Calculated properties

In the lab, TiSi2 (Fddd) shows a bulk modulus of 148.9 GPa (single crystal, Hill average of Nakamura's measured elastic constants). When C54-TiSi2 is calculated with DFT (r2SCAN), the compression modulus is 149 GPa.

When Sc2CoGa2Al10 (space group P4/mmm) is calculated with DFT-PBEsol, the compression modulus is 93 GPa.

We ran r2SCAN+U on NiMnF6 (space group R-3) and found that its compression modulus is 40 GPa.

When ZrNb2W (space group Fm-3m) is calculated with DFT-PBEsol, the compression modulus is 184 GPa.

We ran r2SCAN+rVV10 on Bi2Ti2O7 (space group P212121) and found that its compression modulus is 130 GPa.

We ran DFT (r2SCAN) on MnCoSi4 (space group Cmce) and found that its compression modulus is 189 GPa.

Measurements on GeTe (R3m) find a bulk modulus of 36.7 GPa (resonant ultrasound spectroscopy at room temperature). When GeTe (space group P63mc) is calculated with r2SCAN+rVV10, the compression modulus is 29 GPa.

When Ti5Ge3 (space group I4/mcm) is calculated with DFT (r2SCAN), the compression modulus is 141 GPa.

We ran DFT (r2SCAN) on SnSe2 (space group Fd-3m) and found that its compression modulus is 37 GPa.

We ran r2SCAN+rVV10 on BaBiO2Br (space group Pnma) and found that its compression modulus is 43 GPa.

When ZrSn3O8 (space group P2/m) is calculated with DFT (r2SCAN), the compression modulus is 208 GPa.

We ran DFT (r2SCAN) on Ba2Ir2Ge (space group Immm) and found that its compression modulus is 64 GPa.

We ran DFT (r2SCAN) on Si2O(O2)3 (space group R-3m) and found that its compression modulus is 51 GPa.

We ran DFT (r2SCAN) on Sr3Ga2O6 (space group I4/mmm) and found that its compression modulus is 126 GPa.

We ran DFT (r2SCAN) on Sc3Ni2AuSiSb2 (space group P3m1) and found that its compression modulus is 112 GPa.

When Ag3In8Ga (space group P422) is calculated with DFT-PBEsol, the compression modulus is 61 GPa.

Measurements on Mo0.5W0.5C (alloy, P-6m2) find a bulk modulus of 399.9 GPa (in situ high-pressure XRD). We ran DFT (r2SCAN) on WMoC2 (space group P-6m2) and found that its compression modulus is 384 GPa.

We ran DFT (r2SCAN) on NaY3Se4 (space group Cmmm) and found that its compression modulus is 67 GPa.

When Cs4Pt3S5 (space group R-3) is calculated with DFT (r2SCAN), the compression modulus is 23 GPa.

When KBa3VSb4 (space group P-43n) is calculated with DFT (r2SCAN), the compression modulus is 29 GPa.

We ran r2SCAN+rVV10 on Mo2CS2 (space group R-3m) and found that its compression modulus is 85 GPa.

When SrWO2N (space group Pmma) is calculated with DFT (r2SCAN), the compression modulus is 216 GPa.

When GaVO3 (space group P-1) is calculated with r2SCAN+U, the compression modulus is 176 GPa.

We ran DFT (r2SCAN) on BaPbSi (space group Pmn21) and found that its compression modulus is 27 GPa.